First-principles data

| Compound | Symmetry | System | Theory | Result | measured |
|---|---|---|---|---|---|
| ordered Ga₀.₅Sc₀.₅N | #166 | - | GGA-PBEsol | volumetric mass density 5.769 g/cm³; mean nearest-neighbour distance 2.162 Å | - |
| D03 Fe₃Ga | - | - | GGA-PBE | volumetric mass density 8.252 g/cm³; mean nearest-neighbour distance 2.494 Å; lattice constant a 5.759 Å; mean distance d_avg of the 8 nearest atoms from the Ga site 2.494 Å | a = 5.812 Å |
| Ag2AuSn | F-43m | - | r2SCAN meta-GGA | volumetric mass density 11.55 g/cm³; mean nearest-neighbour distance 2.917 Å; lattice constant a 6.736 Å; mean distance d_avg of the 8 nearest atoms from the Ag site 2.917 Å | - |
| Cu₃Ag₃Sn₂ | #6 | - | GGA-PBEsol | volumetric mass density 9.027 g/cm³; mean nearest-neighbour distance 2.592 Å; lattice constant a 6.789 Å; length of lattice vector b 2.996 Å; unit-cell parameter c 6.802 Å; β (conventional cell) 91.65 ° | - |
| ScInN2 | P4/mmm | - | GGA-PBE | volumetric mass density 6.349 g/cm³; mean nearest-neighbour distance 2.297 Å | - |
| MgZn₂O₃ | #186 | - | GGA-PBE | volumetric mass density 4.575 g/cm³; mean nearest-neighbour distance 1.996 Å; lattice constant a 3.291 Å; unit-cell parameter c 15.71 Å | - |
| SrSnO₂ | #160 | - | GGA-PBE | volumetric mass density 5.093 g/cm³; mean nearest-neighbour distance 2.234 Å; lattice constant a 4.077 Å; unit-cell parameter c 16.20 Å; mean distance d_avg of the 3 nearest atoms from the Sr site 2.469 Å | - |
| MgGeSi₂As₄ | #82 | - | GGA-PBEsol | volumetric mass density 4.071 g/cm³; mean nearest-neighbour distance 2.432 Å; lattice constant a 6.117 Å; unit-cell parameter c 9.872 Å; mean distance d_avg of the 2 nearest atoms from the As site 2.372 Å | - |
| hcp zinc | #194 | - | GGA-PBE | volumetric mass density 7.088 g/cm³; mean nearest-neighbour distance 2.638 Å; lattice constant a 2.638 Å; unit-cell parameter c 5.085 Å; mean distance d_avg of the 12 nearest atoms from the Zn site 2.801 Å | density 7.1 g/cm³ (hexagonal), a = 2.66 Å (hex) |
| MnSb4 | C2/m | - | GGA-PBEsol | volumetric mass density 6.967 g/cm³; mean nearest-neighbour distance 2.572 Å; lattice constant a 11.86 Å; length of lattice vector b 4.059 Å; unit-cell parameter c 5.709 Å; β (conventional cell) 109.9 ° | - |
| Y₇AlN₈ | #8 | - | r2SCAN meta-GGA | volumetric mass density 4.832 g/cm³; mean nearest-neighbour distance 2.159 Å; lattice constant a 9.900 Å; length of lattice vector b 7.832 Å; unit-cell parameter c 8.362 Å; β (conventional cell) 126.2 ° | - |
| Ca₂SnPbO₆ | #225 | - | r2SCAN meta-GGA | volumetric mass density 6.008 g/cm³; mean nearest-neighbour distance 2.200 Å; lattice constant a 8.218 Å; mean distance d_avg of the 12 nearest atoms from the Ca site 2.906 Å | - |
| MgAl4HfN6 | Cm | - | GGA-PBEsol | volumetric mass density 4.781 g/cm³; mean nearest-neighbour distance 1.911 Å; lattice constant a 5.617 Å; length of lattice vector b 9.752 Å; unit-cell parameter c 5.006 Å; β (conventional cell) 90.06 ° | - |
| Mg2ZrSnO6 | P4/mmm | - | GGA-PBE | volumetric mass density 4.408 g/cm³; mean nearest-neighbour distance 2.177 Å; lattice constant a 4.069 Å; unit-cell parameter c 8.065 Å; mean distance d_avg of the 12 nearest atoms from the Mg site 2.869 Å | - |
| B2 cobalt aluminide | - | ε_biax = -1% in the (001) plane | GGA-PBE | volumetric mass density 6.222 g/cm³; mean nearest-neighbour distance 2.461 Å; shortest center-to-vertex distance in the Co coordination polyhedron 2.461 Å; distance from cobalt to the furthest atom in its first coordination sphere 2.461 Å; ε_zz (z normal to the (001) plane) 0.954 % | unstrained CoAl (B2, Pm-3m): density 6.14 g/cm³ (from lattice parameters) |
| hcp niobium metal | #194 | - | GGA-PBEsol | volumetric mass density 8.579 g/cm³; mean nearest-neighbour distance 2.832 Å; lattice constant a 2.832 Å; unit-cell parameter c 5.176 Å; mean distance d_avg of the 12 nearest atoms from the Nb site 2.947 Å | Nb (bc cubic, Im-3m): density 8.57 g/cm³ (293 K) |